Calculated properties

PBE predicts that SmPd2Al2 (space group No. 139) has a volume per atom of 19.8 A^3/atom.
PET-OMat-S (machine-learned potential) gives NiCoIrAl3 (space group No. 99) a softest optical mode frequency at q = 0 (negative if unstable) of 114.5 1/cm.
PBE gives ScNbO4 (space group I-4m2) (remark: doubtful) an electron band mass of 0.48 mₑ.
HSE06 gives a free-standing 2D crystal of MoS2 an electron affinity of 3.96 eV.
LDA predicts that TlO4Cl (space group F-43m) (+3% biaxial strain in the (001) plane) has an electron band mass of 0.75 mₑ.
r2SCAN+D3(BJ) predicts that GeO2 (space group No. 152) (P = 6 GPa) (remark: doubtful: it includes the strain energy of another functional's geometry) has an enthalpy relative to the P6222 phase of -229.8 meV atom⁻¹.
LDA gives Ba2TiSnO6 (space group No. 123) (under biaxial strain of -2.25% in the (001) plane, other dimensions fixed) a computed band gap of 2.85 eV.
AM05 predicts that Cd4BeTe5 (space group R3m) has a directional harmonic mean hole mass ⟨1/mh*⟩⁻¹ of 0.200 mₑ.
PBEsol predicts that MgCdTe2 (space group No. 160) has a volume per atom of 34.4 A^3/atom.
PBE predicts that CdSeO4 (space group Cmcm) (on the lattice of MgSeO4) has a computed band gap of 2.13 eV.
optB88-vdW gives W2N (space group No. 162) (under biaxial strain of +2% in the (0001) plane, other dimensions fixed) an energy relative to the unstrained structure of 20.07 meV atom⁻¹ and a mean in-plane stress (negative in compression) of 12.09 GPa.
PBEsol gives NiAs-type NiTe (space group P63/mmc) (-1% uniaxial strain along [0001]) a D(E) averaged from about 0.2 eV below to about 0.2 eV above EF of 0.599 states/eV per atom, an energy relative to the unstrained structure of 0.755 meV atom⁻¹ and a uniaxial stress σ (positive in tension) of -1.309 GPa.
PBEsol predicts that Zr4TaNbMo2N8 (space group No. 42) (+2% (001) biaxial strain) has a D(E) averaged from about 0.4 eV below to about 0.4 eV above EF of 0.353 states/eV per atom, an energy relative to the unstrained structure of 15.70 meV atom⁻¹ and a mean in-plane stress (negative in compression) of 11.47 GPa.
PBEsol gives a free-standing 2D crystal of AlN an IP of 5.41 eV.
PBE predicts that Mg4Pt4NiSn6 (space group No. 160) has a length of lattice vector a of 4.473 angstrom and a c-axis length of 55.07 angstrom.
SevenNet-l3i5 (machine-learned potential) predicts that LiAuTa2O6 (space group R3) has an incompressibility of 118 GPa.
SevenNet-0 (machine-learned potential) predicts that InGaSb2 (space group No. 123) has a volume per atom of 26.0 A^3/atom.
PET-OMat-S (machine-learned potential) predicts that Cd6S3SeTe2 (space group P3m1) has a softest optical mode frequency at q = 0 (negative if unstable) of 20.92 1/cm.
PET-OMat-S (machine-learned potential) predicts that Ti2NbGe6 (space group No. 21) has a volume per atom of 16.3 A^3/atom.
PBEsol gives Cd2InVO6 (space group No. 12) (+2% uniaxial deformation along [001]) an energy relative to the unstrained structure of 3.277 meV atom⁻¹ and a uniaxial stress σ (positive in tension) of 4.619 GPa.
PBEsol gives Zn2HfSnO6 (space group No. 14) (+1.5% (010) biaxial strain) a volume per atom of 11.3 A^3/atom.
In experiments on unstrained SrTiO3 (Pm-3m), the volume is 11.91 Å³/atom (diffraction). PET-OMAD-S (machine-learned potential) gives cubic SrTiO3 (space group No. 221) (+1.6% (001) biaxial strain) a volume per atom of 12.0 A^3/atom.
rev-vdW-DF2 gives In2SeS (space group No. 187) an electron band mass of 0.09 mₑ.
PET-OMat-S (machine-learned potential) predicts that CdHgZn2Te4 (space group No. 82) (uniaxial [110] strain of +2.25%, laterally clamped) has an energy relative to the unstrained structure of 3.414 meV atom⁻¹ and a uniaxial stress σ (positive in tension) of 1.442 GPa.
GFN1-xTB (tight binding) gives SiGe (space group No. 194) (+2.4% uniaxial deformation along [11-20]) a volume per atom of 23.4 A^3/atom.
PBE+D3(BJ) gives BiSb3Se3Te3 (space group No. 160) a volume per atom of 29.3 A^3/atom.
PBEsol gives Co2PtAl (space group No. 47) a D(E) averaged from about 0.2 eV below to about 0.2 eV above EF of 1.172 states/eV per atom, a ⟨vF⟩ of 2.308 10⁵ m/s, a spin polarization near the Fermi level of -62.98 % and a maximum atom-resolved spin moment of 1.144 μB.
PBEsol gives Na5Cl4Br (space group No. 166) (under biaxial strain of -2.25% in the (0001) plane, other dimensions fixed) an energy relative to the unstrained structure of 5.745 meV atom⁻¹ and a mean in-plane stress (negative in compression) of -1.493 GPa.
GFN1-xTB (tight binding) gives TiSi5N8 (space group No. 216) (remark: without LO-TO splitting) a highest-frequency Γ mode without LO–TO splitting of 769 1/cm.
PBE predicts that Sb (space group No. 65) (remark: doubtful: it includes the strain energy of another functional's geometry) has an energy difference ΔE with respect to the Pm-3m phase of -16.63 meV atom⁻¹.
PBE predicts that Li2AgSb (space group No. 63) (+0.8% (001) biaxial strain) has a softest optical mode frequency at q = 0 (negative if unstable) of 26.35 1/cm.
PET-OMat-S (machine-learned potential) predicts that ScAlN2 (space group No. 123) (-1% (110) biaxial strain) has a volume per atom of 10.1 A^3/atom.